DFT results

Calculations on TiPdGe (P$\bar{6}$m2, #187) with PET-OMat-S (machine-learned potential) (remark: without LO-TO splitting) yield an ω$_{max}$(Γ) of 244 cm⁻¹.
With GGA-PBEsol, we obtain for MnRu$_2$PtNi$_4$ (P4/mmm, #123) (remark: without LO-TO splitting) an ω$_{max}$(Γ) of 253 cm⁻¹.
Calculations on boron nitride (F$\bar{4}$3m, #216) (+2% equibiaxial strain in (111)) with LDA (remark: without LO-TO splitting) yield an ω$_{max}$(Γ) of 1064 cm⁻¹. In experiments on unstrained BN (F-43m), the highest zone-centre phonon is 1054 cm⁻¹.
Calculations on MgNiPI (Pmm2, #25) with MACE-MPA-0 (machine-learned potential) (remark: without LO-TO splitting) yield an ω$_{max}$(Γ) of 310 cm⁻¹.
Calculations on cubic Na3SbSe4 (I-43m) (at 3 GPa) with GGA-PBEsol (remark: without LO-TO splitting) yield an ω$_{max}$(Γ) of 257 cm⁻¹.
With SevenNet-0 (machine-learned potential), we obtain for YNiSi (I41md) (remark: without LO-TO splitting) an ω$_{max}$(Γ) of 337 cm⁻¹.
With PET-OMat-S (machine-learned potential), we obtain for Ag$_3$Cu$_4$ (I4/mmm, #139) (remark: without LO-TO splitting) an ω$_{max}$(Γ) of 220 cm⁻¹.
Calculations on CuSn$_4$ (P3$_1$21, #152) with PET-OMat-S (machine-learned potential) (remark: without LO-TO splitting) yield an ω$_{max}$(Γ) of 139 cm⁻¹.
With r²SCAN, we obtain for potarite (PdHg) (P4/mmm, #123) (under +4.5% shear between [100] and [001]) (remark: without LO-TO splitting) an ω$_{max}$(Γ) of 163 cm⁻¹.
With GGA-PBEsol, we obtain for VNi$_7$ (Fm$\bar{3}$m, #225) (remark: without LO-TO splitting) an ω$_{max}$(Γ) of 313 cm⁻¹.
With SevenNet-l3i5 (machine-learned potential), we obtain for Ta$_8$V (I4/mmm, #139) (remark: without LO-TO splitting) an ω$_{max}$(Γ) of 177 cm⁻¹.
With MACE-MPA-0 (machine-learned potential), we obtain for Cd$_2$AsN$_3$ (Cmc2$_1$, #36) (remark: without LO-TO splitting) an ω$_{max}$(Γ) of 682 cm⁻¹.